Simulation summary

carbon, 2D sheet | DFT-PBE (remark: doubtful) | workfunction: 4.24 eV
SrCu2Sb2(100) surface in P4/nmm, 4.5 Å thick film | DFT (r2SCAN) | ⟨d_NN⟩: 2.674 Å | distance between the top and bottom atomic planes of the slab: 3.025 Å | min. internuclear distance: 2.550 Å
HfSn3O8 in P2/m | MACE-MPA-0 (machine-learned potential) | formation enthalpy: -2.29 eV atom⁻¹
BeHgZn2Te4 in Pmm2, Sb substituting for Te (next to 2 Be and 2 Hg), 1 in 16 | DFT-PBEsol | calculated widest gap in the density of states around E_F: 0.664 eV | calculated E_LUMO − E_HOMO: 0.000 eV
Ga8Se5S3, 2D sheet | PBEsol+D3(BJ) | EA: 3.65 eV
RhPbBi(010) surface in Ima2, 6.7 Å thick film | revPBE | calculated bandgap energy: 0.00 eV
wurtzite aluminium nitride | DFT-PBE | volume per atom: 10.6 Å^3/atom; vs expt.: volume = 10.43 Å³/atom (diffraction)
copper indium selenide in P-4m2, neutral missing Se atom, 32-atom supercell, elemental reference states | MACE-MPA-0 (machine-learned potential) | formation energy: 2.00 eV
Al4PAs3 in Amm2 | HSEsol | calculated widest gap in the density of states around E_F: 1.913 eV | calculated E_LUMO − E_HOMO: 1.913 eV
CdZnSe2 in P3m1 | GLLB-SC | calculated smallest direct gap: 1.427 eV; vs expt.: CdZnSe2 (alloy, F-43m): band gap = 2.1 eV (experimental value quoted from Adachi's 2009 compilation)
In2SeS, sheet | DFT (r2SCAN) (remark: doubtful) | ionization potential (IP): 6.51 eV
Tl2VCS in P-6m2 | hybrid DFT (HSE06) | calculated bandgap energy: 0.00 eV
InGaAlN3 in Cm, Pb substituting for In (site 2 of 2), 1 in 6 | DFT (LDA) | total spin magnetic moment of the cell: 0.926 Bohr magnetons | maximum local spin moment: 0.236 Bohr magnetons
Sn3SSeTe in P3m1, (11-20) surface, 8.5 Å film | hybrid DFT (HSE06) | calculated bandgap energy: 1.26 eV
InGaAs2 in Cm, (010) surface, 4.1 Å film | r2SCAN+D3(BJ) | EA: 3.54 eV
HfGe2N4 in Fd-3m | PET-OMat-S+D3(BJ) (machine-learned potential) | volume per atom: 11.2 Å^3/atom
Sn2S3Se in P2/m, Bi-for-Se substitution, 1-in-4 replacement | PBE+D3 (remark: doubtful: it includes the strain energy of another functional's geometry) | substitutional energy: 1.38 eV
Hf3Fe3Pb2Ge in P-6 | DFT-PBEsol (remark: doubtful) | density of states within about 0.4 eV of the Fermi energy: 0.666 states/eV per atom | degree of spin polarisation around E_F: -34.50 %
ReWMo2O12 in I4mm | DFT (r2SCAN) | density of states within about 0.4 eV of the Fermi energy: 0.136 states/eV per atom
Cd3S2Se(11-20) surface in P3m1, 8.5 Å thick film | rev-vdW-DF2 (remark: doubtful: it includes the strain energy of another functional's geometry) | E_surf: 0.44 J/m²
GeSi3O8(001) surface in Immm, 9.2 Å thick film | rigid-ion Morse (force field) | E_surf: 1.94 J/m²
IrRh2Sn(100) surface in I4/mmm, 4.0 Å thick film | DFT-PBEsol | workfunction: 4.60 eV
NbTaC2 in P4/mmm, (110) surface, 6.7 Å film | DFT-PBE | ⟨d_NN⟩: 2.164 Å | distance between the top and bottom atomic planes of the slab: 4.652 Å | min. internuclear distance: 2.086 Å
B2CTe, Sb-for-Te substitution in a sheet, x_Sb = 11.1% | DFT (r2SCAN) (remark: doubtful) | density of states within about 0.4 eV of the Fermi energy: 0.193 states/eV per atom